Calculated properties

- VBaS₂H (P4/mmm): HSE magnetic moment 0.00 μ_B/atom
- MoMn₂N (R3m), (112̄0) in-plane biaxial strain of +2%, no out-of-plane cell relaxation: GGA-PBEsol magnetic moment 0.43 μ_B/atom
- InCoGe (P4/nmm): vdW-DF2 magnetic moment 0.19 μ_B/atom
- tetrataenite (NiFe): LDA magnetic moment 1.55 μ_B/atom; vs measured: Fe0.5Ni0.5 (alloy, Fm-3m): saturation moment per atom = 1.69 μB (experimental value quoted from Swartzendruber et al.)
- TiCo4Cu (F-43m), on the lattice of TiCo4Pt: GGA-PBEsol (remark: doubtful) magnetic moment 0.73 μ_B/atom
- AuNiO2 (C2/c), on the lattice of AgNiO2: MS-PBEl magnetic moment 0.32 μ_B/atom
- lanthanum manganite (LaMnO₃) (C2/m): HSE (remark: not the ground state) magnetic moment 0.00 μ_B/atom
- TlFeO₃ (R3̄), sheared by +0.75% between the [11̄00] and [112̄0] axes: r²SCAN magnetic moment 0.00 μ_B/atom
- IrCo3Ni2 (Amm2): LDA magnetic moment 1.05 μ_B/atom
- WFeRu6 (P4/mmm), +3.38% shear strain between [001] and [110]: HSE (remark: not the ground state) magnetic moment 0.00 μ_B/atom
- Ni₂KIO₆ (R3): vdW-DF2 (remark: not the ground state) magnetic moment 0.39 μ_B/atom
- IrSrBa₂O₆ (Fm3̄m): vdW-DF-cx magnetic moment 0.26 μ_B/atom
- SmCuO2 (R-3m): r²SCAN magnetic moment 1.25 μ_B/atom
- CoCaSr₂S₆ (P2₁/c), in the Sr₂CaIrS₆ lattice: HSE magnetic moment 0.10 μ_B/atom
- MnWCaP₂ (I4̄m2), +1% [100] uniaxial strain: r²SCAN magnetic moment 0.60 μ_B/atom
- Ga₄Ni₂LuEr (Amm2): HSE magnetic moment 0.40 μ_B/atom
- Ga₂Rh₄CrAl (P4/mmm): r²SCAN magnetic moment 0.00 μ_B/atom
- Al₂CoSO₈ (Cmmm), (001) biaxial strain, ε = +1.6%: r2SCAN-L magnetic moment 0.08 μ_B/atom
- Ti3RuCoCu (I4/mmm), +1.5% biaxial strain in the (001) plane, other dimensions held: r²SCAN magnetic moment 0.07 μ_B/atom
- C14H24N2NiO15P4 (C2/c), -1% biaxial strain in the (001) plane: r²SCAN magnetic moment 0.03 μ_B/atom
- Ca2MnI6 (P-31m), at 1 GPa: r²SCAN magnetic moment 0.56 μ_B/atom
- Cu₂ErLaSi₂ (P3̄m1): r2SCAN+SOC magnetic moment 0.49 μ_B/atom
- Ga₃Mn₂ (P3̄m1): v2-sregTM magnetic moment 0.73 μ_B/atom
- AuEu (Cmcm), (001) biaxial strain, ε = -1.6%: r²SCAN magnetic moment 3.65 μ_B/atom
- Co₁₀VTa₅ (Immm), (001) biaxial strain, ε = +3%: HSE magnetic moment 0.57 μ_B/atom
- Rh₂Eu (Fd3̄m), (001) in-plane biaxial strain of -3.6%, no out-of-plane cell relaxation: PBEsol+SOC magnetic moment 2.09 μ_B/atom
- In₂AuAg₂Co (P3m1), in the CoAg₂CuIn₂ lattice: GGA-PBEsol magnetic moment 0.12 μ_B/atom
- Ni₄RuTa (F4̄3m): HSE magnetic moment 0.56 μ_B/atom
- Pb₂CoFe₄ (R3̄m): GGA-PBEsol magnetic moment 1.49 μ_B/atom
- LaRuMnSi2 (C2): r²SCAN magnetic moment 0.62 μ_B/atom
- C15 Ni₂Pu: PBEsol+SOC magnetic moment 1.51 μ_B/atom
- LiNi₂Mn (Fm3̄m): PBEsol+SOC magnetic moment 1.03 μ_B/atom